Zn3Se6O13 (C2/c) by r²SCAN => formation energy -0.93 eV atom⁻¹
La4As3Te (Cmmm) by r²SCAN => formation energy -1.87 eV atom⁻¹
SrTiN2 (I-42d) by r²SCAN => formation energy -1.50 eV atom⁻¹
NbTaO5 (Cm) by PBE+D3 => formation energy -2.72 eV atom⁻¹
TcSc2H2 (I4/mmm) by GGA-PBE => formation energy -0.34 eV atom⁻¹
NiCaF6 (R-3) by r2SCAN+U => formation energy -2.59 eV atom⁻¹
Cu4CaP2 (R-3m) by HSE => formation energy -0.50 eV atom⁻¹
VTcBC (Cmcm) by r²SCAN => formation energy -0.52 eV atom⁻¹
Na2ZrO3 (C2/m) by r2SCAN+rVV10 => formation energy -2.85 eV atom⁻¹ [experimental value: Na2ZrO3 (C2/c): formation enthalpy -1686 kJ/mol (powder, 298.15 K, hydrofluoric-acid solution calorimetry)]
Zn2OsC6N6 (Immm) by r2SCAN+rVV10 => formation energy 0.09 eV atom⁻¹
TaS3 (P21/m) by vdW-DF3-opt2 => formation energy -0.89 eV atom⁻¹
InBi3S6 (R3m) by r2SCAN+rVV10 => formation energy -0.50 eV atom⁻¹